DFT results

crystal  space group  case  method  remark  mean atomic volume [A^3/atom]  experimental value
Ba2CrMnO6  P-3m1  -  GGA-PBE  -  13.9  -
bcc Fe  -  -  GGA-PBEsol  -  10.8  volume 11.73 Å³/atom (diffraction)
WSeS  Cm  -2% biaxial strain parallel to (001)  PBE+D3(BJ)  -  18.2  -
Ag2Cu3Se4  P-43m  -  LDA  -  21.0  -
MoSb  P-6m2  -  PET-MAD-S 1.6 (machine-learned potential)  -  19.7  -
Cu2PbGeS4  I-4  -  GGA-PBEsol  -  21.2  -
RhAl5  Amm2  +3% [010] uniaxial strain  GGA-PBEsol  -  15.4  -
ZnGeN2  P-6m2  -  GGA-PBEsol  -  11.1  ZnGeN2 (Pna21): volume 11.40 Å³/atom (diffraction)
LaNi2B2C  I4/mmm  -  GGA-PBE  -  11.8  -
rock-salt SiC  Fm-3m  -  r²SCAN  -  8.2  SiC (R3m): volume 10.33 Å³/atom (diffraction)
AgAlTe2  I-42d  -  PET-OMat-S (machine-learned potential)  -  31.5  volume 29.31 Å³/atom (diffraction)
In2GaSb2As  P3m1  -  GGA-PBE  -  32.1  -
HfZr2NbN4  R3m  -1.5% uniaxial strain along [0001]  MACE-MPA-0 (machine-learned potential)  -  11.7  -
CoCuGeSi  Pm  -1.6% [010] uniaxial strain  GGA-PBEsol  -  12.9  -
AuTe2I  Pmma  -1.6% uniaxial strain along [010]  GGA-PBEsol  -  29.7  unstrained AuTe2I (Pmma): volume 30.24 Å³/atom (diffraction)
m-Ni4B3  -  -  LDA  -  8.1  volume 8.52 Å³/atom (diffraction)
NbPF  Cmmm  -3.6% [010] uniaxial strain  GGA-PBEsol  -  15.6  -
Hg2Cd  I4/mmm  -  GGA-PBE  -  26.0  -
rock-salt VC  Fm-3m  -1.6% biaxial strain parallel to (001)  GGA-PBEsol  -  8.6  unstrained VC (Fm-3m): volume 9.14 Å³/atom (diffraction)
Sn3STe2  P3m1  P3m1 atomic arrangement with 17% mixed pairs  GGA-PBE  -  30.0  -
WMoSe4  P-6m2  -3.6% biaxial strain in the (0001) plane  GFN1-xTB (tight binding)  doubtful: it relaxed to a cell whose proportions differ from the given one's by over 8%  18.2  -
LuMn4Al8  I4/mmm  -  MACE-MPA-0 (machine-learned potential)  -  14.8  -
Si2GeO6  C222  +3% biaxial strain parallel to (001)  rigid-ion Morse (force field)  -  15.2  -
beta-Zr2N2S  -  +1.5% [1-100] uniaxial strain  LDA  -  14.0  unstrained Zr2N2S (P63/mmc): volume 14.47 Å³/atom (diffraction)